## W₂TeO₉ (space group Cmmm)
GGA-PBEsol results
mean atomic volume: 14.9 Å³ per atom

## tsumoite (BiTe), +2.4% biaxial strain parallel to (0001)
PBE+D3(BJ) results
mean atomic volume: 34.3 Å³ per atom
measured: unstrained BiTe (P-3m1): volume 33.94 Å³/atom (diffraction)

## Li-Lu compound Li₂Lu (space group Fd3̄m)
WC results
mean atomic volume: 21.6 Å³ per atom

## lead tin titanium oxide (Pb₂SnTi₃O₉) (space group P4/mmm)
GGA-PBE results
mean atomic volume: 12.4 Å³ per atom

## Na-Hg compound NaHg₂ (space group P6/mmm)
CHGNet 0.3.0 (machine-learned potential) results
mean atomic volume: 26.5 Å³ per atom
measured: volume 23.58 Å³/atom (diffraction)

## elpasolite NaCs₂SbCl₆
r²SCAN results
mean atomic volume: 31.2 Å³ per atom

## LaYS3 (space group P3m1), +3.6% uniaxial strain along [0001]
PET-OMAD-S (machine-learned potential) results
mean atomic volume: 24.6 Å³ per atom

## ordered MgSe₀.₅S₀.₅ (space group P4̄m2)
GGA-PBEsol results
mean atomic volume: 24.3 Å³ per atom

## ordered W₀.₈Mo₀.₂N (space group Cm), at 8 gigapascals
revPBE results
mean atomic volume: 10.2 Å³ per atom

## Pt3NiGeSi3 (space group Pm), +0.8% biaxial strain in the (001) plane
GGA-PBE results
mean atomic volume: 15.1 Å³ per atom

## zirconium niobium oxide (ZrNb₃O₈) (space group P2/m)
SevenNet-0 (machine-learned potential) results
mean atomic volume: 12.6 Å³ per atom

## WTaCN (space group R3m)
GGA-PBEsol results
mean atomic volume: 10.7 Å³ per atom

## hexagonal-diamond Ge, under uniaxial strain of +3% in the [112̄0] direction
PET-OMAD-S (machine-learned potential) results
mean atomic volume: 23.2 Å³ per atom
measured: unstrained Ge (Fd-3m): volume 22.64 Å³/atom (298 K, diffraction)

## yttrium cobalt bromide (Y₆CoBr₁₀) (space group P1̄), under uniaxial strain of -1% in the [100] direction
GGA-PBEsol results
remark: doubtful: the cells may differ in a second way, such as a distortion that only some of them made, so their differences needn't come from the stated change
mean atomic volume: 29.7 Å³ per atom

## titanium platinum silicide (TiPtSi) (space group F4̄3m), -1.6% biaxial strain parallel to (001)
SevenNet-0 (machine-learned potential) results
mean atomic volume: 17.0 Å³ per atom

## Ag-Cu-Al compound AgCuAl₃ (space group Cm), under uniaxial strain of +2.4% in the [100] direction
GGA-PBEsol results
mean atomic volume: 15.1 Å³ per atom

## scandium aluminum oxide (ScAl₃O₆) (space group R3), under uniaxial strain of +2.4% in the [0001] direction
r²SCAN results
mean atomic volume: 9.3 Å³ per atom

## ordered Na₀.₅Li₀.₅TaSe₃ (space group R32)
SevenNet-l3i5+D3(BJ) (machine-learned potential) results
mean atomic volume: 23.0 Å³ per atom

## CuGeO₂ (space group P4/nmm)
DFT-LDA results
mean atomic volume: 12.5 Å³ per atom

## ordered HgS₀.₅Te₀.₅ (space group P3m1)
r²SCAN results
mean atomic volume: 30.8 Å³ per atom

## CuBr2 (space group C2/m)
r2SCAN+D3(BJ) results
mean atomic volume: 24.6 Å³ per atom
measured: volume 25.58 Å³/atom (293 K, diffraction)

## ordered Na₀.₅Li₁.₅CO₃ (space group C2/m), at 12 gigapascals
SevenNet-0 (machine-learned potential) results
mean atomic volume: 8.4 Å³ per atom

## Ga3Al2P4As (space group Cm)
PET-MAD-S 1.6+D3(BJ) (machine-learned potential) results
mean atomic volume: 20.5 Å³ per atom

## ordered Sc₀.₅Ga₀.₅N (space group R3̄m), under uniaxial strain of -0.75% in the [0001] direction
GGA-PBE results
mean atomic volume: 10.6 Å³ per atom